According to optB88-vdW, a thin film exposing the (111) face of SrTl3 (~8 Å thick, outermost Sr replaced by Ba) has a calculated electronic band gap of 0.00 eV.

At the r²SCAN level, Al9Cu4Rh2 (R3) shows a mass density of 5.233 g cm⁻³, a mean nearest-neighbour (NN) spacing of 2.470 Å, a unit-cell edge length a of 7.187 Å, a lattice parameter c of 14.96 Å, a mean separation ⟨d⟩ between copper and its 11 closest neighbors of 2.624 Å and a mean separation ⟨d⟩ between rhodium and its 11 closest neighbors of 2.605 Å.

According to HSE06+D3(BJ), a freestanding sheet of AsClSe (P3m1) (1L) (remark: doubtful) has an ionization potential of 6.06 eV.

At the GGA-PBEsol level, W substituting for Ti in TiTa2Nb5C4 (P3m1) (1 in 4) shows a substitution energy E_sub of 0.22 eV.

According to r2SCAN+SOC, SnTi2(0 0 1) (I4/mmm) (thickness t = 4.5 Å) has a D(E) averaged from about 0.2 eV below to about 0.2 eV above E_F of 1.564 states/eV per atom.

At the BEEF-vdW level, a thin film exposing the (11-20) face of barium hexafluoronickelate(IV) (~11 Å thick, outermost F replaced by Br) shows a D(E) averaged from about 0.2 eV below to about 0.2 eV above E_F of 0.349 states/eV per atom, a spin polarization around the Fermi energy of -25.48 % and a highest spin moment of any atom of 1.734 μB.

According to r²SCAN, Si substituting for Al in Co3PtAl4 (P4/mmm) (1 in 16) has a substitution energy E_sub of 0.58 eV.

According to HSE06, calcium peroxide(0 1 0) (C2/c) (thickness t = 8.9 Å) has an electron affinity of 1.13 eV.

At the r2SCAN+rVV10 level, BaCrS2 (P4/nmm) shows a cell volume per atom of 24.0 Å³ per atom.

According to HSE06, chalcopyrite copper gallium sulfide has a calculated largest E_g near the Fermi energy of 2.185 eV and a calculated HOMO-LUMO gap of 2.185 eV. When it is measured, the band gap is 2.43 eV.

At the r²SCAN level, C8GeSiTi4W2 (Cm) shows a mass density of 6.258 g cm⁻³, a mean nearest-neighbour (NN) spacing of 1.983 Å, a unit-cell edge length a of 22.53 Å, a cell length b of 3.258 Å, a lattice parameter c of 5.643 Å and a conventional unit-cell parameter β of 104.5 deg.

According to r²SCAN, a neutral Sn-on-Cu antisite (site 1 of 4) in PdAgCu4Sn2 (Pm) (32-atom cell) has a D(E) averaged from about 0.4 eV below to about 0.4 eV above E_F of 0.265 states/eV per atom.

At the r2SCAN+SOC level, ScZrN2 (P4/mmm) shows a cell volume per atom of 11.7 Å³ per atom.

At the BEEF-vdW level, Cu4GdIn (F-43m) shows a highest spin moment of any atom of 6.754 μB. Experiment gives it an ordered moment of 6.9 μB (for Gd, 2 K, hot-neutron powder diffraction).

According to HSE06+D3(BJ), a freestanding sheet of Ni3RhSe8 (P-3m1) (1L) has a calculated electronic band gap of 0.00 eV.

According to HSE06, Pt8Ru(1 1 0) (I4/mmm) (thickness t = 17.6 Å) has a calculated electronic band gap of 0.00 eV.